Calculated properties

With GGA-PBEsol, we obtain for tetragonal Mo$_3$Ru$_2$Cu$_3$ (No. 115) a bulk elastic modulus of 250 GPa.
Measurements on AgMn3N (Pm-3m) find a volume of 12.99 Å³/atom (diffraction). Calculations on antiperovskite AgMn3N (Pm-3m) with GGA-PBEsol (remark: not the ground state) yield a V/N of 11.4 Å³ per atom.
In the lab, AgAlS2 (P3m1) shows a volume of 18.14 Å³/atom (diffraction). With HSE, we obtain for orthorhombic AgAlS$_2$ (No. 33) a V/N of 21.5 Å³ per atom.
Experiment gives unstrained Mn2InSbO6 (alloy, R3) an ordered moment of 3.2 μB (for Mn, 2 K, neutron powder diffraction). With DFT-LDA, we obtain for rhombohedral Mn$_2$InSbO$_6$ (No. 146) (fixed Mg$_2$InSbO$_6$ cell) an electronic DOS in a window of about ±0.2 eV centered on the Fermi energy of 0.258 states/eV per atom, a DOS spin polarization near E$_F$ of 94.25 % and a largest atomic spin magnetic moment of 4.427 μB.
With PET-OMat-S (machine-learned potential), we obtain for double perovskite Ba2CdWO6 (Fm-3m) a V/N of 15.3 Å³ per atom.
With HSE, we obtain for MnAl (Pm-3m) (remark: without LO-TO splitting) a highest Γ-point phonon frequency of 280 cm-1.
With HSE, we obtain for monoclinic WGaS$_4$ (No. 12) (remark: doubtful: differences from other cells or methods may come from unequal k-meshes, smearings or other settings) a highest Γ-point phonon frequency of the simulation cell of 473.7 cm-1.
With r²SCAN, we obtain for orthorhombic KAgCu$_2$Br$_4$ (No. 23) a min. optical phonon freq. at Γ (imag. as negative) of 34.48 cm-1, a mean high-frequency relative permittivity of 3.657 and a direction-averaged n(0) of 1.912.
With LAK, we obtain for cubic YNi$_3$Al$_4$ (No. 229) a calculated band-gap energy of 0.00 eV.
Calculations on InSbTe4 (C2/m) with DFT-LDA yield an electronic DOS in a window of about ±0.2 eV centered on the Fermi energy of 0.581 states/eV per atom.
With MS2, we obtain for zinc-blende SiGe (No. 216) (biaxially strained by +2.4% in the (110) plane) a V/N of 22.2 Å³ per atom.
Calculations on cubic Ba$_2$ZnWSe$_6$ (No. 225) with GGA-PBEsol yield a formation energy from the elements of -0.87 eV per atom.
With MS2, we obtain for trigonal CsInTe (No. 156) a formation energy from the elements of -0.57 eV per atom.
With HSEsol, we obtain for Sc$_2$GaC MAX phase a calculated band-gap energy of 0.00 eV.
With HSE, we obtain for rhombohedral Hf$_2$NiAl$_3$ (No. 166) a min. optical phonon freq. at Γ (imag. as negative) of 117.3 cm-1.
With r²SCAN+D3(BJ), we obtain for 1T-TiTe2 (P-3m1) (+1.5% uniaxial strain along [1-100], other dimensions held) (remark: without LO-TO splitting) a highest Γ-point phonon frequency of 269 cm-1.